Simulation summary

When TbB<sub>4</sub> (terbium tetraboride) in P4/mbm, #127 is calculated with r2SCANh, the volume per atom is 10.1 Å³ per atom. When it is measured, the volume is 10.22 Å³/atom (diffraction). We ran optB86b-vdW on parawollastonite-type cadmium metasilicate and found that its formation enthalpy is -2.24 eV atom⁻¹. Experimentally, it has a formation enthalpy of -2.465 eV/atom (monoclinic, 298 K). When B20 MnSi in P213 is calculated with vdW-DF3-opt2, the net spin moment is 0.47 Bohr magnetons per atom. In the lab, it shows a saturation moment per atom of 0.2 μB (cubic B20, single crystal, SQUID magnetometry). When KZn4(BO3)3 in P2/c (r2SCAN-optimized structure) is calculated with G₀W₀@PBE, the calculated VBM–CBM gap is 5.64 eV. We ran HSE06+D3 on rock-salt sodium bromide in Fm-3m, #225 and found that its volume per atom is 24.8 Å³ per atom. In experiments on it, the volume is 26.65 Å³/atom (305 K, diffraction). We ran r2SCAN0 on C15 ZrMo2 in Fd-3m and found that its rigidity modulus μ of the isotropic aggregate is 68.8 GPa, its effective isotropic Young modulus Y is 186 GPa, its isotropic Poisson's ratio is 0.354, its single-crystal elastic constant C11 is 284 GPa, its single-crystal elastic constant C12 is 176 GPa and its single-crystal elastic constant C13 is 176 GPa. Measurements on it find a shear modulus of 66.1 GPa (longitudinal and transverse sound velocities). We ran revPBE+D3 on Cs2ZnGe3Se8 in P2_12_12_1 and found that its formation enthalpy is -0.61 eV atom⁻¹. We ran MS2 on monoclinic CDP in P2<sub>1</sub>/m, #11 and found that its formation enthalpy is -1.84 eV atom⁻¹. In experiments on it, the formation enthalpy is -374 kcal/mol (298 K).